Calculated properties

r²SCAN with HSE06 band edges predicts that Fe on Zr's site in tetragonal SrZrO3 (I4/mcm) (in the growth that favours it most) (remark: further charges may be stable; The perfect crystal gains by a distortion that a defect or a carrier set off in another calculation, so it is probably unstable at 0 K, and these numbers are for the undistorted form) has a defect formation energy at mid-gap of 0.26 eV. r²SCAN+rVV10 with HSE06 band edges predicts that 1L-Bi₂Se₃/Ti₃C₂Cl₂ (remark: this method failed a lab check: a barrier's change between two contacts, against spectra) has an n-type barrier height of -0.731 eV. HSE06 + spin-orbit coupling predicts that electron transport in tetragonal Ba₄O₁₅Sn₅Sr (P4/mmm, tetragonal) has a 300 K Seebeck coefficient when doped to 1e+18 carriers per cubic centimeter of -296 μV K⁻¹, a 300 K Seebeck coefficient when doped to 1e+19 carriers per cubic centimeter of -122 μV K⁻¹ and a 300 K Seebeck coefficient when doped to 1e+20 carriers per cubic centimeter of -25 μV K⁻¹. r²SCAN + spin-orbit coupling predicts that rhombohedral CaF₆MnNa₂ (R3, rhombohedral) has a local orbital moment on Mn for spin quantisation along the c axis of 0.002 μ_B and a m_orb(Mn) for M ∥ a of 0.002 μ_B. r²SCAN with HSE06 band edges gives the point defect Pr_Ga in monoclinic Ga₂O₉Pr₄ (P2₁/c, monoclinic) (4e site at (0.15, 0.19, 0.62), most favorable growth conditions for the defect) (remark: further charges may be stable) a defect formation energy at mid-gap of 2.00 eV. r²SCAN predicts that hexagonal AuBi₂Sc₆ (P6̄2m, hexagonal) has a magnitude of the Bi quadrupole coupling constant of 7.31 MHz and a Bi NQR frequency ν_NQR (highest line) of 1.22 MHz. r²SCAN gives the 197Au Mössbauer spectrum of Pd3Au2Ga8 (Cmmm) a quadrupolar splitting for Au of 0.64 mm/s, an EFG V_zz (Au) of 6.05 ×10²¹ V/m² and an Au-site field-gradient asymmetry parameter of 0.08. r²SCAN+rVV10 gives rhombohedral P₂Se₆Zr (R3, rhombohedral) a root-mean-square displacement of Zr along one axis at 298 K of 0.110 Å, a root-mean-square displacement of P along one axis at 298 K of 0.105 Å and a root-mean-square displacement of Se along one axis at 298 K of 0.124 Å. r²SCAN+U gives EuPtCd (Pnma) a Θ_CW of 22 K. r²SCAN+rVV10 with HSE06 band edges predicts that R-3m Bi2Te3(0001) on Pnnm Bi2O2S(110) has a ΔE_v (film relative to the substrate) of -0.08 eV and a ΔE_c (film relative to the substrate) of -1.22 eV. r²SCAN + spin-orbit coupling predicts that orthorhombic Ni₂Pd₃Pt₃ (Immm, orthorhombic) has a magneto-crystalline anisotropy energy density K_MCA of 0.76 MJ/m³, a magnetic anisotropy ΔE of 0.27 meV per magnetic atom, a μ₀H_a of 4.6 T, a magnetic hardness parameter √(K/(μ₀M_s²)) of 2.37 and a theoretical maximum energy product of 34 kJ/m³. r²SCAN+D4 gives hcp dysprosium (P6₃/mmc, hexagonal) a volume of 32.0 Å^3/atom. In the lab, it shows a volume of 31.52 Å³/atom (diffraction). r²SCAN + spin-orbit coupling predicts that tetragonal FeGeTa₄ (P4/mcc, tetragonal) has a local orbital moment on Ta for spin quantisation along the c axis of -0.011 μ_B. HSE06 + spin-orbit coupling gives electrons in BaBi2O5 (Cmcm) a 900 K Seebeck coefficient when doped to 1e+18 carriers per cubic centimeter of -8 μV K⁻¹. r²SCAN + spin-orbit coupling predicts that free holes in trigonal Mo₂S₄Se₂W (P3m1, trigonal) (remark: The undoped crystal's own electrons and holes change the coefficient by 10 μV/K or more up to 10¹⁹ per cm³ at 900 K, and the second set's often at heavier doping and lower temperature too. Those values hang on the gap, and on giving electrons and holes the same relaxation time. r2SCAN usually makes a gap too narrow. HSE06 gives these bands a gap of 1.08 eV) has a highest power factor normalised by the relaxation time at 600 K with a Seebeck coefficient of magnitude no less than 100 microvolts per K of 15 ×10¹⁰ W/(m K² s). r²SCAN + spin-orbit coupling predicts that orthorhombic B₆Fe₂Y (Immm, orthorhombic) has a magneto-crystalline anisotropy energy density K_MCA of 0.13 MJ/m³ and a magnetic anisotropy ΔE of 0.033 meV per magnetic atom.